Within PBE, cubic ZnTe is found to have a VRH shear modulus G of 22.84 GPa, an aggregate Young's modulus Y (VRH) of 58.41 GPa, an elastic stiffness coefficient c11 of 64.05 GPa, an elastic stiffness coefficient c12 of 34.04 GPa and an elastic stiffness coefficient c44 of 30.26 GPa. Measurements on it find a shear modulus of 23.4 GPa, a Young's modulus of 61.1 GPa, a C11 of 71.3 GPa (cubic), a C12 of 40.7 GPa (cubic) and a C44 of 31.1 GPa (cubic, single crystal, 298 K).

Within SevenNet-l3i5 (machine-learned potential), monoclinic InAlO3 (indium aluminum oxide) in Cm, #8 is found to have a VRH shear modulus G of 35.13 GPa, an aggregate Young's modulus Y (VRH) of 98.14 GPa, a Poisson's ratio from the Hill-averaged bulk and shear moduli of 0.397, a polycrystalline longitudinal sound velocity of 6.202 km s⁻¹, a S-wave velocity of the polycrystalline material of 2.567 km s⁻¹ and a Debye temperature from elastic constants of 379.6 K.

Within MACE-MPA-0 (machine-learned potential), Ta3Mo3Co7 in R3m is found to have a VRH shear modulus G of 86.18 GPa, an aggregate Young's modulus Y (VRH) of 229.2 GPa, an elastic stiffness coefficient c11 of 341.0 GPa, an elastic stiffness coefficient c12 of 166.1 GPa, an elastic stiffness coefficient c13 of 154.4 GPa and an elastic stiffness coefficient c33 of 390.0 GPa.

Within SevenNet-l3i5 (machine-learned potential), monoclinic Ag2Ta8O21 (silver tantalum oxide) in C2/m, #12 is found to have a VRH shear modulus G of 65.65 GPa, an aggregate Young's modulus Y (VRH) of 179.6 GPa, a Poisson's ratio from the Hill-averaged bulk and shear moduli of 0.368, a polycrystalline longitudinal sound velocity of 5.850 km s⁻¹, a S-wave velocity of the polycrystalline material of 2.675 km s⁻¹ and a Debye temperature from elastic constants of 395.7 K.

Within SevenNet-0 (machine-learned potential), tetragonal Ba2ZrRuO6 (barium zirconium ruthenium oxide) in P4/mmm, #123 is found to have a VRH shear modulus G of 72.97 GPa, an aggregate Young's modulus Y (VRH) of 188.2 GPa, an elastic stiffness coefficient c11 of 255.0 GPa, an elastic stiffness coefficient c12 of 94.20 GPa, an elastic stiffness coefficient c13 of 96.82 GPa and an elastic stiffness coefficient c33 of 256.7 GPa.

Within LDA, tetragonal YSc2GaN4 (yttrium scandium gallium nitride) in I4/mmm, #139 is found to have a VRH shear modulus G of 127.6 GPa, an aggregate Young's modulus Y (VRH) of 317.5 GPa, an elastic stiffness coefficient c11 of 354.9 GPa, an elastic stiffness coefficient c12 of 94.32 GPa and an elastic stiffness coefficient c13 of 142.8 GPa.

Within MACE-MPA-0 (machine-learned potential), MnAsS in Pnma (remark: not the ground state) is found to have a VRH shear modulus G of 9.68 GPa, an aggregate Young's modulus Y (VRH) of 25.98 GPa, a Poisson's ratio from the Hill-averaged bulk and shear moduli of 0.343, a polycrystalline longitudinal sound velocity of 3.062 km s⁻¹, a S-wave velocity of the polycrystalline material of 1.499 km s⁻¹ and a Debye temperature from elastic constants of 182.2 K.

rhombohedral Sc2 Se2 Te1 in R-3m, #166 was studied in rVV10, where its VRH shear modulus G equals 18.13 GPa, its aggregate Young's modulus Y (VRH) equals 46.40 GPa, its elastic stiffness coefficient c11 equals 86.81 GPa, its elastic stiffness coefficient c12 equals 24.95 GPa and its elastic stiffness coefficient c13 equals 15.71 GPa.

CdZnO2 in P-6m2 was studied in MACE-MPA-0 (machine-learned potential), where its VRH shear modulus G equals 21.88 GPa, its aggregate Young's modulus Y (VRH) equals 61.77 GPa, its elastic stiffness coefficient c11 equals 141.6 GPa, its elastic stiffness coefficient c12 equals 123.9 GPa, its elastic stiffness coefficient c13 equals 93.31 GPa and its elastic stiffness coefficient c33 equals 150.0 GPa.

tetragonal intermetallic CeLaFe2Pb2 in P4mm, #99 was studied in PET-OMat-S (machine-learned potential), where its VRH shear modulus G equals 17.94 GPa, its aggregate Young's modulus Y (VRH) equals 47.81 GPa, its elastic stiffness coefficient c11 equals 98.30 GPa, its elastic stiffness coefficient c12 equals 18.79 GPa, its elastic stiffness coefficient c13 equals 24.95 GPa and its elastic stiffness coefficient c33 equals 94.48 GPa.

monoclinic Sn6C5 (tin carbide) in C2/m, #12 was studied in PET-OMat-S (machine-learned potential), where its VRH shear modulus G equals 62.93 GPa and its aggregate Young's modulus Y (VRH) equals 153.0 GPa.

Within PET-OMAD-S (machine-learned potential), KCdCl3 in Pm-3m is found to have a VRH shear modulus G of 13.58 GPa, an aggregate Young's modulus Y (VRH) of 35.97 GPa, an elastic stiffness coefficient c11 of 63.91 GPa, an elastic stiffness coefficient c12 of 19.17 GPa, an elastic stiffness coefficient c44 of 9.61 GPa and a Poisson's ratio from the Hill-averaged bulk and shear moduli of 0.324.

orthorhombic Ge1 Si1 Ti2 in Pmmm, #47 was studied in MACE-MPA-0 (machine-learned potential), where its VRH shear modulus G equals 35.92 GPa and its aggregate Young's modulus Y (VRH) equals 97.52 GPa.

orthorhombic intermetallic AuAg7 in Pmm2, #25 was studied in MACE-MPA-0 (machine-learned potential), where its VRH shear modulus G equals 27.54 GPa and its aggregate Young's modulus Y (VRH) equals 74.49 GPa.

trigonal Al2 As1 Ga1 Sb2 in P3m1, #156 was studied in PBE, where its VRH shear modulus G equals 31.25 GPa, its aggregate Young's modulus Y (VRH) equals 78.08 GPa, its elastic stiffness coefficient c11 equals 97.86 GPa, its elastic stiffness coefficient c12 equals 32.04 GPa, its elastic stiffness coefficient c13 equals 25.16 GPa and its elastic stiffness coefficient c33 equals 106.3 GPa.

Within MACE-MPA-0 (machine-learned potential), orthorhombic intermetallic Fe2PtNi in Cmmm, #65 is found to have a VRH shear modulus G of 84.58 GPa and an aggregate Young's modulus Y (VRH) of 221.7 GPa.

LaOs4Bi12 in Im-3 was studied in PET-MAD-S 1.6 (machine-learned potential), where its VRH shear modulus G equals 42.16 GPa, its aggregate Young's modulus Y (VRH) equals 107.9 GPa, its elastic stiffness coefficient c11 equals 169.8 GPa, its elastic stiffness coefficient c12 equals 37.80 GPa, its elastic stiffness coefficient c44 equals 30.98 GPa and its Poisson's ratio from the Hill-averaged bulk and shear moduli equals 0.280.

Within PET-OMat-S (machine-learned potential), orthorhombic PdWS4 (palladium tungsten sulfide) in Imma, #74 is found to have a VRH shear modulus G of 15.72 GPa, an aggregate Young's modulus Y (VRH) of 41.70 GPa, a Poisson's ratio from the Hill-averaged bulk and shear moduli of 0.327, a polycrystalline longitudinal sound velocity of 3.282 km s⁻¹, a S-wave velocity of the polycrystalline material of 1.665 km s⁻¹ and a Debye temperature from elastic constants of 203.2 K.

pyrite-type PtSb2 in Pa-3, #205 was studied in MACE-MPA-0 (machine-learned potential), where its VRH shear modulus G equals 47.12 GPa, its aggregate Young's modulus Y (VRH) equals 120.9 GPa, its elastic stiffness coefficient c11 equals 172.6 GPa, its elastic stiffness coefficient c12 equals 52.96 GPa, its elastic stiffness coefficient c44 equals 40.14 GPa and its Poisson's ratio from the Hill-averaged bulk and shear moduli equals 0.283. Measurements on it find a C11 of 260 GPa (pyrite, single crystal, 298 K, ultrasonic pulse-echo), a C12 of 68 GPa (pyrite, single crystal, 298 K, ultrasonic pulse-echo) and a C44 of 59 GPa (pyrite, single crystal, 298 K, ultrasonic pulse-echo).

Within SevenNet-l3i5+D3(BJ) (machine-learned potential), HgZn3Te4 in P3m1 is found to have a VRH shear modulus G of 14.76 GPa, an aggregate Young's modulus Y (VRH) of 39.99 GPa, an elastic stiffness coefficient c11 of 63.81 GPa, an elastic stiffness coefficient c12 of 39.46 GPa, an elastic stiffness coefficient c13 of 29.56 GPa and an elastic stiffness coefficient c33 of 90.60 GPa.

Within PBE, cubic TlBr (thallium bromide) in Fm-3m, #225 (at the lattice parameters of TlI) is found to have a VRH shear modulus G of 4.34 GPa, an aggregate Young's modulus Y (VRH) of 10.83 GPa, an elastic stiffness coefficient c11 of 12.38 GPa, an elastic stiffness coefficient c12 of 4.54 GPa and an elastic stiffness coefficient c44 of 4.65 GPa. Experiment gives unstrained TlBr (Pm-3m) a shear modulus of 8.9 GPa and a Young's modulus of 24 GPa.

Within PET-MAD-S 1.6 (machine-learned potential), trigonal intermetallic InAl2 in P-3m1, #164 is found to have a VRH shear modulus G of 11.39 GPa, an aggregate Young's modulus Y (VRH) of 32.30 GPa, an elastic stiffness coefficient c11 of 84.20 GPa, an elastic stiffness coefficient c12 of 60.15 GPa, an elastic stiffness coefficient c13 of 52.33 GPa and an elastic stiffness coefficient c33 of 95.20 GPa.

RuCo2Si6 in Immm was studied in PET-OMat-S (machine-learned potential), where its VRH shear modulus G equals 39.33 GPa, its aggregate Young's modulus Y (VRH) equals 109.6 GPa, its Poisson's ratio from the Hill-averaged bulk and shear moduli equals 0.393, its polycrystalline longitudinal sound velocity equals 6.551 km s⁻¹, its S-wave velocity of the polycrystalline material equals 2.752 km s⁻¹ and its Debye temperature from elastic constants equals 386.6 K.

Within MACE-MPA-0 (machine-learned potential), cubic intermetallic LiCoAl2 in Fm-3m, #225 is found to have a VRH shear modulus G of 70.64 GPa, an aggregate Young's modulus Y (VRH) of 173.0 GPa, an elastic stiffness coefficient c11 of 165.1 GPa, an elastic stiffness coefficient c12 of 74.52 GPa, an elastic stiffness coefficient c44 of 95.15 GPa and a Poisson's ratio from the Hill-averaged bulk and shear moduli of 0.225.

Within PET-MAD-S 1.6 (machine-learned potential), orthorhombic intermetallic Au3Ag3In2 in Pmm2, #25 is found to have a VRH shear modulus G of 16.61 GPa and an aggregate Young's modulus Y (VRH) of 46.56 GPa.

rhombohedral TaNb2V2N5 (tantalum niobium vanadium nitride) in R3m, #160 was studied in PET-OMAD-S (machine-learned potential), where its VRH shear modulus G equals 119.3 GPa, its aggregate Young's modulus Y (VRH) equals 315.8 GPa, its elastic stiffness coefficient c11 equals 447.7 GPa, its elastic stiffness coefficient c12 equals 172.5 GPa, its elastic stiffness coefficient c13 equals 258.0 GPa and its elastic stiffness coefficient c33 equals 410.5 GPa.

TiAlO3 in R3c was studied in MACE-MPA-0 (machine-learned potential), where its VRH shear modulus G equals 81.17 GPa, its aggregate Young's modulus Y (VRH) equals 214.1 GPa, its elastic stiffness coefficient c11 equals 354.9 GPa, its elastic stiffness coefficient c12 equals 187.1 GPa, its elastic stiffness coefficient c13 equals 118.8 GPa and its elastic stiffness coefficient c33 equals 260.9 GPa.

hexagonal intermetallic Cu2SnBi in P-6m2, #187 was studied in MACE-MPA-0 (machine-learned potential), where its VRH shear modulus G equals 20.95 GPa, its aggregate Young's modulus Y (VRH) equals 56.72 GPa, its elastic stiffness coefficient c11 equals 89.53 GPa, its elastic stiffness coefficient c12 equals 62.66 GPa, its elastic stiffness coefficient c13 equals 44.66 GPa and its elastic stiffness coefficient c33 equals 99.27 GPa.

Within SevenNet-0 (machine-learned potential), hexagonal TaW3C2 (tantalum tungsten carbide) in P63/mmc, #194 is found to have a VRH shear modulus G of 25.39 GPa, an aggregate Young's modulus Y (VRH) of 72.77 GPa, an elastic stiffness coefficient c11 of 237.8 GPa, an elastic stiffness coefficient c12 of 204.2 GPa, an elastic stiffness coefficient c13 of 151.3 GPa and an elastic stiffness coefficient c33 of 187.6 GPa.

Within PET-OMat-S (machine-learned potential), rocksalt YBi in Fm-3m, #225 is found to have a VRH shear modulus G of 26.23 GPa, an aggregate Young's modulus Y (VRH) of 67.19 GPa, an elastic stiffness coefficient c11 of 119.5 GPa, an elastic stiffness coefficient c12 of 16.89 GPa and an elastic stiffness coefficient c44 of 16.15 GPa.

Within MACE-MPA-0 (machine-learned potential), monoclinic intermetallic Ti3Nb2Ru5 in P2/m, #10 is found to have a VRH shear modulus G of 66.98 GPa, an aggregate Young's modulus Y (VRH) of 182.0 GPa, a Poisson's ratio from the Hill-averaged bulk and shear moduli of 0.359, a polycrystalline longitudinal sound velocity of 5.767 km s⁻¹, a S-wave velocity of the polycrystalline material of 2.706 km s⁻¹ and a Debye temperature from elastic constants of 366.4 K.

Within PET-MAD-S 1.6 (machine-learned potential), rhombohedral SnSi9 (tin silicide) in R3m, #160 is found to have a VRH shear modulus G of 48.49 GPa, an aggregate Young's modulus Y (VRH) of 121.0 GPa, an elastic stiffness coefficient c11 of 149.5 GPa, an elastic stiffness coefficient c12 of 48.07 GPa, an elastic stiffness coefficient c13 of 39.11 GPa and an elastic stiffness coefficient c33 of 169.2 GPa.